DFT results

formula; space group; system; theory; remark; result; experiment
MoVS4; Pmma; ultrathin sheet, 3L; DFT-LDA; -; cleavage energy 0.43 J/m²; -
AgBiTeCl2; Cmcm; -; revPBE+D3(BJ); -; m_e* 0.29 m_0; -
LiBeAs; P4/nmm; (100) surface, 9.4 Å film; GGA-PBE; -; valence band maximum below the vacuum level 4.21 eV; -
RbLaS2; R-3m; point defect Y_La, substitution level 1/7; PET-OMat-S (machine-learned potential); -; substitution energy 0.20 eV; -
GeSi5N8; Pm; Al substituting for Si (site 4 of 5), 20% Al; GGA-PBEsol; -; "cell length a 7.736 Å; cell parameter along the b axis 2.962 Å; c 7.790 Å; average bond length at the dopant site (4 nearest neighbors) 1.822 Å; relative change in volume per atom 3.349 %"; -
2H-LiNbS2; -; -; PET-OMat-S (machine-learned potential); -; formation energy -1.32 eV/atom; -
In2AlGaP4(010) surface; Cm; 10.1 Å thick layer; SevenNet-l3i5 (machine-learned potential); -; E_surf 0.66 J/m²; -
C11b tungsten silicide(110) surface; -; 11.4 Å thick layer; GGA-PBE; -; electronic density of states near the Fermi level (within about 0.2 eV) 0.501 states/eV per atom; -
rock-salt titanium monocarbide; Fm-3m; -; MACE-MPA-0 (machine-learned potential); -; atomic volume 10.2 Å³ per atom; volume 10.13 Å³/atom (diffraction)
HfTaSe4; C2/m; ultrathin sheet, number of layers: 1; PBE+D3(BJ); -; electronic density of states near the Fermi level (within about 0.2 eV) 0.364 states/eV per atom; -
ordered NiGe0.5Si0.5(010) surface; Pmc2_1; 11.2 Å thick layer; DFT-LDA; -; work function Φ 4.49 eV; -
MnCoNi2(110) surface; F-43m; 5.9 Å thick layer; GGA-PBEsol; -; E_surf 2.27 J/m²; -
Ge3Si2C; P3m1; point defect Sb_Si (next to 4 Ge), substitution level 1/8; GGA-PBEsol; -; "cell length a 3.758 Å; c 9.212 Å; average bond length at the dopant site (4 nearest neighbors) 2.562 Å; relative change in volume per atom 3.014 %"; -
ordered Hf0.25Zr0.75O2; Amm2; neutral point defect V_O (site 3 of 6), supercell size: 24 atoms; GGA-PBE; -; maximum host-atom displacement Δr_max 0.110 Å; -
ordered WS0.5Se1.5; P-6m2; neutral point defect V_Se (site 1 of 3), supercell size: 36 atoms; HSE06@PBE; -; "computed largest gap near E_F 0.964 eV; computed E_gap (HOMO-LUMO) 0.964 eV"; -
C15 NbCr2; Fd-3m; Ti substituting for Nb, 1 in 8; AM05; doubtful: it includes the strain energy of another functional's geometry; substitution energy -0.37 eV; -